Crystal & Space group & System & Functional & Remark & Result & measured \\
\hline
In$_5$Sb$_3$Bi$_2$ & R3m & - & PET-OMat-S (machine-learned potential) & - & elastic constant C44 11.28 GPa & - \\
ordered AlAs$_{0.75}$P$_{0.25}$ & P$\bar{4}$3m & - & PBE & - & elastic constant C44 53.44 GPa; Poisson's ratio (Hill average) 0.255; Vickers hardness (empirical estimate) 6.278 GPa; longitudinal speed of sound in a polycrystal 6.185 km/s; transverse speed of sound in a polycrystal 3.546 km/s; elastic Debye temperature 413.4 K & - \\
Al4TeSe2S & P3m1 & - & PET-OMat-S+D3(BJ) (machine-learned potential) & - & elastic constant C44 6.10 GPa; Poisson's ratio (Hill average) 0.263 & - \\
L12 InMg$_3$ & Pm$\bar{3}$m & - & PBEsol & - & elastic constant C44 21.81 GPa; Poisson's ratio (Hill average) 0.292; longitudinal speed of sound in a polycrystal 4.473 km/s; transverse speed of sound in a polycrystal 2.426 km/s; elastic Debye temperature 287.3 K & - \\
Al4HfC4 & P-3m1 & - & SevenNet-l3i5 (machine-learned potential) & - & elastic constant C44 111.9 GPa; Poisson's ratio (Hill average) 0.224; longitudinal speed of sound in a polycrystal 7.992 km/s; transverse speed of sound in a polycrystal 4.766 km/s; elastic Debye temperature 689.3 K & - \\
Hf$_3$P$_2$S$_3$ & P$\bar{6}$2m & - & MACE-MPA-0 (machine-learned potential) & - & elastic constant C44 4.95 GPa; Poisson's ratio (Hill average) 0.381 & - \\
Co$_2$BaPAs & I4mm & - & SevenNet-0 (machine-learned potential) & - & elastic constant C44 31.02 GPa; Poisson's ratio (Hill average) 0.337; longitudinal speed of sound in a polycrystal 4.224 km/s; transverse speed of sound in a polycrystal 2.096 km/s; elastic Debye temperature 262.1 K & - \\
AgIn$_4$ intermetallic & I4/mmm & - & PET-OMat-S (machine-learned potential) & doubtful: it relaxed to a cell whose proportions differ from the given one's by over 8% & elastic constant C44 2.66 GPa & - \\
tin titanium sulfide (SnTiS$_4$) & P$\bar{3}$m1 & - & SevenNet-l3i5+D3(BJ) (machine-learned potential) & - & elastic constant C44 15.60 GPa; Poisson's ratio (Hill average) 0.254 & - \\
HgAg$_2$SiTe$_4$ & I$\bar{4}$2m & - & PET-OMAD-S (machine-learned potential) & - & elastic constant C44 18.74 GPa; Poisson's ratio (Hill average) 0.357; longitudinal speed of sound in a polycrystal 3.148 km/s; transverse speed of sound in a polycrystal 1.484 km/s; elastic Debye temperature 158.6 K & - \\
PbMgSSe & P4/mmm & - & PET-OMat-S (machine-learned potential) & - & elastic constant C44 22.17 GPa & - \\
Sc$_{2}$BiLaO$_{6}$ & #164 & - & MACE-MPA-0 (machine-learned potential) & - & elastic constant C44 68.39 GPa & - \\
niobium titanium nitride (Nb$_3$TiN$_4$) & P$\bar{6}$m2 & - & PET-OMat-S (machine-learned potential) & - & elastic constant C44 174.3 GPa & - \\
Sr2BiNbO6 & P4/mmm & - & MACE-MPA-0 (machine-learned potential) & - & elastic constant C44 29.61 GPa & - \\
Ta$_2$WCo$_9$ intermetallic & R3m & - & MACE-MPA-0 (machine-learned potential) & - & elastic constant C44 98.06 GPa; Poisson's ratio (Hill average) 0.297; longitudinal speed of sound in a polycrystal 5.638 km/s; transverse speed of sound in a polycrystal 3.032 km/s; elastic Debye temperature 440.3 K & - \\
GeCS$_4$ & I$\bar{4}$ & - & MACE-MPA-0 (machine-learned potential) & - & elastic constant C44 20.75 GPa; Poisson's ratio (Hill average) 0.286; longitudinal speed of sound in a polycrystal 4.257 km/s; transverse speed of sound in a polycrystal 2.330 km/s; elastic Debye temperature 282.6 K & - \\
HgCdSSe & P3m1 & - & PBE & - & elastic constant C44 12.78 GPa; Poisson's ratio (Hill average) 0.358; longitudinal speed of sound in a polycrystal 3.289 km/s; transverse speed of sound in a polycrystal 1.548 km/s; elastic Debye temperature 170.0 K & - \\
indium scandium oxide (InScO$_3$) & P6$_3$/mmc & - & PET-MAD-S 1.6 (machine-learned potential) & - & elastic constant C44 66.42 GPa; Poisson's ratio (Hill average) 0.333; longitudinal speed of sound in a polycrystal 6.818 km/s; transverse speed of sound in a polycrystal 3.413 km/s; elastic Debye temperature 487.6 K & - \\
fcc ruthenium metal & - & - & r2SCAN & - & elastic constant C44 254.6 GPa; Poisson's ratio (Hill average) 0.258; longitudinal speed of sound in a polycrystal 6.910 km/s; transverse speed of sound in a polycrystal 3.945 km/s; elastic Debye temperature 546.5 K & Ru (A3, P63/mmc): Debye temperature = 580 K; Ru (P63/mmc): longitudinal speed of sound = 6.78 km/s (single crystal, 295 K), transverse speed of sound = 3.93 km/s (single crystal, 295 K); Ru (hcp, P63/mmc): Poisson's ratio = 0.25 (298 K, annealed) \\
strontium titanium niobium oxide (Sr$_2$TiNbO$_6$) & P4/mmm & - & SevenNet-0 (machine-learned potential) & - & elastic constant C44 67.23 GPa & - \\
C14 Laves phase CaLi2 & P63/mmc & on the lattice of CaMg2 & PET-OMat-S (machine-learned potential) & - & elastic constant C44 2.00 GPa; Poisson's ratio (Hill average) 0.414; longitudinal speed of sound in a polycrystal 4.290 km/s; transverse speed of sound in a polycrystal 1.645 km/s; elastic Debye temperature 182.4 K & - \\
La$_2$MoAl$_8$ intermetallic & P4/mmm & - & MACE-MPA-0 (machine-learned potential) & - & elastic constant C44 59.71 GPa & - \\
strontium titanium oxide & R3m & - & PBEsol & doubtful: the cell is unstable against strain in DFT & elastic constant C44 63.65 GPa; Poisson's ratio (Hill average) 0.285; longitudinal speed of sound in a polycrystal 7.307 km/s; transverse speed of sound in a polycrystal 4.004 km/s; elastic Debye temperature 582.8 K & SrTiO3 (Pm-3m): Poisson's ratio = 0.23, Debye temperature = 515 K (from heat capacity below 9 K, on a single crystal); SrTiO3 (perovskite structure, Pm-3m): longitudinal speed of sound = 8.03 km/s (polycrystal); SrTiO3 (perovskite, cubic, Pm-3m): transverse speed of sound = 4.778 km/s (298 K, Hill average of single-crystal constants, ultrasonic pulse) \\
wurtzite silicon carbide & - & started as wurtzite & non-SCC DFTB (tight binding) & - & elastic constant C44 163.2 GPa; energy relative to the P63mc structure 12.11 meV/atom; Poisson's ratio (Hill average) 0.137; Vickers hardness (empirical estimate) 28.22 GPa; longitudinal speed of sound in a polycrystal 11.87 km/s; transverse speed of sound in a polycrystal 7.699 km/s & SiC (6H, P63mc): Poisson's ratio = 0.17; SiC (phase not stated): Vickers hardness = 2600 kgf/mm², or 25.5 GPa, longitudinal speed of sound = 12200 m/s (ceramic, density 3.1 g/cm3, acoustic microscopy pulse echo), transverse speed of sound = 7.75 km/s (ceramic, ultrasonic pulse-echo) \\
1T-vanadium dichloride & - & - & LDA & not the ground state & elastic constant C44 11.81 GPa; largest spin moment on one atom 3.067 μB; Poisson's ratio (Hill average) 0.273 & - \\
ordered Sn$_{0.1}$Si$_{0.4}$Ge$_{0.5}$ & R3m & - & PET-OMAD-S (machine-learned potential) & - & elastic constant C44 29.76 GPa & - \\
indium gallium tin oxide (InGaSn$_2$O$_6$) & R3 & - & SevenNet-0 (machine-learned potential) & - & elastic constant C44 45.46 GPa; Poisson's ratio (Hill average) 0.353; longitudinal speed of sound in a polycrystal 5.515 km/s; transverse speed of sound in a polycrystal 2.625 km/s; elastic Debye temperature 373.3 K & - \\
Zn$_5$S$_3$SeTe & R3m & - & Stillinger-Weber (force field) & - & elastic constant C44 29.21 GPa; Poisson's ratio (Hill average) 0.336; longitudinal speed of sound in a polycrystal 5.615 km/s; transverse speed of sound in a polycrystal 2.789 km/s; elastic Debye temperature 330.5 K & - \\
Ga$_5$InAs$_3$P$_3$ & P3m1 & - & PET-OMat-S+D3(BJ) (machine-learned potential) & - & elastic constant C44 33.47 GPa & - \\
copper scandium aluminum oxide (Cu$_2$ScAl$_3$O$_8$) & R$\bar{3}$m & - & MACE-MPA-0 (machine-learned potential) & - & elastic constant C44 55.58 GPa; Poisson's ratio (Hill average) 0.314; longitudinal speed of sound in a polycrystal 7.622 km/s; transverse speed of sound in a polycrystal 3.972 km/s; elastic Debye temperature 608.4 K & - \\
Ga$_2$AsBi & P$\bar{4}$m2 & on the lattice of Ga2AsSb & PET-OMat-S (machine-learned potential) & - & elastic constant C44 36.34 GPa; Poisson's ratio (Hill average) 0.292; longitudinal speed of sound in a polycrystal 3.845 km/s; transverse speed of sound in a polycrystal 2.085 km/s; elastic Debye temperature 231.2 K & - \\
ZrZn$_3$ intermetallic & Pm$\bar{3}$m & - & PBE & - & elastic constant C44 68.24 GPa; Poisson's ratio (Hill average) 0.295; longitudinal speed of sound in a polycrystal 4.659 km/s; transverse speed of sound in a polycrystal 2.512 km/s; elastic Debye temperature 325.2 K & - \\